calcite-type lutetium borate; PET-OMat-S (machine-learned potential); average volume per atom 11.3 Å^3/atom [measured: volume = 11.31 Å³/atom (diffraction)]
barium hexafluoroplatinate (space group R-3, No. 148); DFT (PBEsol) (remark: doubtful: it includes the strain energy of another functional's geometry); formation energy per atom -2.38 eV per atom
GeSi3 (space group R3m, No. 160), under uniaxial strain of +1.2% in the [0001] direction; DFT (PBEsol); average volume per atom 20.8 Å^3/atom
trigonal BaSi2 (space group P-3m1), +4.5% shear strain between [11-20] and [0001]; PBE+D3; lowest optical-branch frequency at the BZ center (negative for an imaginary mode) 119.6 cm^-1
Ga6AlSb7 (space group R3m), +0.8% uniaxial strain along [0001]; DFT (PBE); lattice parameter along the a axis 4.392 Å; c 75.91 Å; D_calc 5.097 g/cm^3; average nearest-neighbor distance ⟨dNN⟩ 2.694 Å; distance from antimony to the closest atom in its first coordination shell 2.693 Å; first-shell Sb bond distance (max.) 2.713 Å
Tl2CrMnCl6 (space group P4/mmm, No. 123), under uniaxial strain of -3% in the [100] direction; DFT (PBE); c 10.05 Å; D_calc 4.853 g/cm^3; average nearest-neighbor distance ⟨dNN⟩ 2.668 Å; distance from thallium to the closest atom in its first coordination shell 3.448 Å; first-shell Tl bond distance (max.) 3.627 Å; mean transverse strain ε_trans 0.846 %
Ga3AlSb4 (space group Amm2), -1% uniaxial strain along [010]; DFT-LDA; calculated E_gap 0.18 eV
TiPdSi2 (space group Pmmm, No. 47); DFT (PBEsol); transverse elastic wave velocity in the polycrystal 2.192 km/s; Debye characteristic temperature from elastic data 308.3 K
YMn16Ga12 (space group I-43m, No. 217); DFT (PBE); lattice parameter along the a axis 9.482 Å
Y3Pd4 (space group R-3, No. 148); MEAM (force field); average volume per atom 20.3 Å^3/atom
wurtzite zinc selenide (space group P63mc, No. 186), biaxial ε∥ = -1%, (0001) plane; DFT (PBEsol); lattice parameter along the a axis 3.934 Å; c 6.570 Å; D_calc 5.443 g/cm^3; average nearest-neighbor distance ⟨dNN⟩ 2.425 Å; distance from zinc to the closest atom in its first coordination shell 2.425 Å; first-shell Zn bond distance (max.) 2.437 Å [measured: unstrained ZnSe (hexagonal, P63mc): a = 4, c = 6.54 Å; unstrained ZnSe (wurtzite, P63mc): density = 5.266 g/cm³]
indium monosulfide, isolated sheet; r2SCAN+D4; ionization energy 6.63 eV
Ta5NbN6 (space group R3); DFT (PBEsol); formation energy per atom -0.91 eV per atom
La2FeAlO6 (space group Fm-3m, No. 225), at 2.5 GPa; vdW-DF2; net magnetic moment μ 0.50 μB per atom
Ni4GeSi3 (space group Pm, No. 6); PET-OMat-S (machine-learned potential) (remark: without LO-TO splitting); highest phonon wavenumber at q = 0 (without LO–TO splitting) 393 cm^-1
Mg5Zn2O7 (space group I4/mmm, No. 139), under uniaxial strain of -2.4% in the [001] direction; DFT (PBE); average volume per atom 9.7 Å^3/atom